First-principles data

## Rh2ZrTe3 [P21/m]
r2SCAN+rVV10 results
atomic volume: 24.6 Å^3/atom

## CuMnO₆Sr₃ [C2/c, #15]
r2SCAN+U results
atomic volume: 13.2 Å^3/atom

## Ba4In3 [R-3]
r²SCAN results
atomic volume: 40.5 Å^3/atom

## Cl₆Cs₂MnSn [Fm3̄m, #225]
r2SCAN+U+rVV10 results
atomic volume: 29.8 Å^3/atom

## AuPd₂W [R3̄m, #166]
r²SCAN results
atomic volume: 15.7 Å^3/atom

## AuBi₂Cs₅ [R3̄m, #166]
r2SCAN+rVV10 results
atomic volume: 46.0 Å^3/atom

## Mg6IrGa2 [P-62m]
r²SCAN results
atomic volume: 18.7 Å^3/atom

## AgBiLa₂ [P4/mmm, #123]
r2SCAN+rVV10 results
atomic volume: 29.8 Å^3/atom

## Ga₃LaPd₂ [P6/mmm, #191]
r²SCAN results
atomic volume: 18.3 Å^3/atom
expt.: volume 18.29 Å³/atom (diffraction)

## MoNiTi₂ [P4/mmm, #123]
r²SCAN results
atomic volume: 14.6 Å^3/atom

## CaGa₃LaOS₆ [P2₁, #4]
r²SCAN results
atomic volume: 22.0 Å^3/atom

## Zn(OH)2 [P212121]
r²SCAN results
atomic volume: 10.4 Å^3/atom
expt.: volume 10.66 Å³/atom (120 K, diffraction)